| formula | symmetry | system | functional | result | experiment |
|---|---|---|---|---|---|
| Ni₂Si₃P₅ | Imm2 | - | r²SCAN | magnetization M 0.00 μB/atom | - |
| CdAl2Se4 | Fd-3m | - | a calculation of effective masses (r²SCAN on HSE06's structure, without spin-orbit coupling) | ⟨mh*⟩ 0.64 m_0; electron effective mass for density of states calculations 0.12 m_0; minimum directional electron effective mass 0.13 m_0; largest principal value of the conduction-band effective mass tensor 0.13 m_0; splitting between the lowest and next conduction bands at the conduction band minimum 0.23 eV; hole DOS mass 5.24 m_0 | - |
| Ta2NbN5 | Cmcm | - | r²SCAN | E_form -1.20 eV per atom | - |
| BaMg2PbSn | P4/nmm | wavelength: 633, thickness: 10 | r²SCAN+rVV10 | b* -7; C* value in CIELAB colour space 7; flat-surface solar absorptance 48 %; visible light transmittance of a film 10 nm thick 22 %; width of the photon-energy interval showing hyperbolic behaviour 0.84 eV; 633 nm reflectivity contrast between light polarizations 16 points | - |
| Ca₂LiIO₆ | R3̄ | - | r²SCAN | E_form -2.00 eV per atom | - |
| SrRaAs₂ | P6̄2m | - | r²SCAN+rVV10 | magnetization M 0.00 μB/atom | - |
| potassium bichromate | Cm | - | r²SCAN | magnetization M 0.00 μB/atom | - |
| Ag3TeBr | Cc | - | PBE | magnetization M 0.00 μB/atom | - |
| Zn₄Ag₂NiCa₂ | Cm | - | PET-OMat, Reuss's bound at 300 K (on a structure that the potential relaxed and DFT didn't) | MLIP-predicted bulk modulus (Reuss average) at 300 K 58 GPa | - |
| Ac2O2Te | I4/mmm | - | r²SCAN | mass per unit volume 8.24 g/cm3; energy relative to the most stable decomposition products -241 meV per atom; cohesive energy (E_coh) 6.28 eV per atom | - |
| In2TiOF4 | Pnma | - | an independent-particle absorption spectrum (r²SCAN+rVV10, shifted to HSE06's gap) | birefringence at 589 nm 0.473; index of refraction at 589 nm 2.37; calculated energy of the absorption threshold above the fundamental gap 0.21 eV | - |
| double perovskite Cs2BiInBr6 | Fm-3m | - | r²SCAN+rVV10, averaged at 300 K | ⟨mh*⟩ 0.06 m_0 | - |
| antimony selenoiodide | Pnma | - | r²SCAN | ion-clamped dielectric constant 9.79 | - |
| HfSeS | P3m1 | temperature: 300 | Boltzmann equation in PET-MAD, on a structure that the potential relaxed and DFT didn't | MLIP-BTE fraction of phonon thermal conductivity arising from intermode tunneling at 300 K 1 %; relative weight of the four-phonon channel in the scattering of phonons that carry heat, from MLIP-based Boltzmann transport at 300 K 13 %; phonon MFP at 50% of cumulative κL at 300 K from the Boltzmann transport equation with an MLIP 61.6 nm | - |
| SnCdK₂S₄ | C2 | - | r²SCAN | E_form -1.02 eV per atom | - |
| sodium yttrium sulfide | R3̄m | - | r²SCAN+rVV10 | volume per atom 22.3 Å3/atom | volume = 22.49 Å³/atom (302 K, diffraction) |